First-principles data

PBEsol predicts that Sr₄As₂O [I4/mmm] (+1.5% [110] uniaxial strain) has a lowest zone-center optical phonon frequency (negative if imaginary) of 45.11 cm-1.

PBE gives Cu [Fm-3m] (remark: doubtful) a longitudinal sound speed in the polycrystalline material of 4.895 km/s, a polycrystalline shear wave velocity of 2.425 km/s and an elastic Debye temperature θ_D of 354.9 K. Experiment gives Cu (Fm-3m) a longitudinal speed of sound of 4700 m/s (mean value), a transverse speed of sound of 2.325 km/s (polycrystal, 295 K) and a Debye temperature of 315 K (3-layer polytype, calorimetric, Debye curve fitted where Cm = half of 3R).

PBEsol predicts that CrN [I4/mmm] (+1.2% biaxial strain in the (100) plane) has a calculated electronic band gap of 0.00 eV.

PET-OMAD-S+D3(BJ) (machine-learned potential) predicts that WMo₂Si₆ [C222] (+1.6% [010] uniaxial strain) has an atomic volume of 13.0 Å³/atom.

PBE predicts that LN-type zinc metatitanate (+1.5% [11̄00] uniaxial strain) has an a of 5.190 Å, a c of 13.90 Å, a D_calc of 5.010 g/cm³, a mean nearest-neighbor separation of 1.900 Å, a minimum first-shell distance around Ti of 1.859 Å and a maximum distance from Ti to its first-shell neighbors of 1.882 Å. Measurements on unstrained ZnTiO3 (LiNbO3 type, R3c) find a = 5.095, c = 13.718 Å. Measurements on unstrained ZnTiO3 (R-3) find a density of 5.16 g/cm³.

MACE-MPA-0 (machine-learned potential) gives CuZnGe₂O₆ [R3] a lowest zone-center optical phonon frequency (negative if imaginary) of 120.8 cm-1.

PBEsol predicts that NbTi₃O₈ [R3̄m] (external pressure of 2.5 GPa) has an a of 3.426 Å, a c of 33.04 Å, a D_calc of 5.406 g/cm³, a mean nearest-neighbor separation of 2.032 Å and an average nearest-neighbor distance at the 8-coordinate Ti site of 2.090 Å.

PBE+D3(BJ) predicts that WTiS₂Se₂ [P3m1] has a D_calc of 6.581 g/cm³, a mean nearest-neighbor separation of 2.466 Å, an a of 3.288 Å, a c of 24.45 Å and an average nearest-neighbor distance at the 6-coordinate Ti site of 2.447 Å.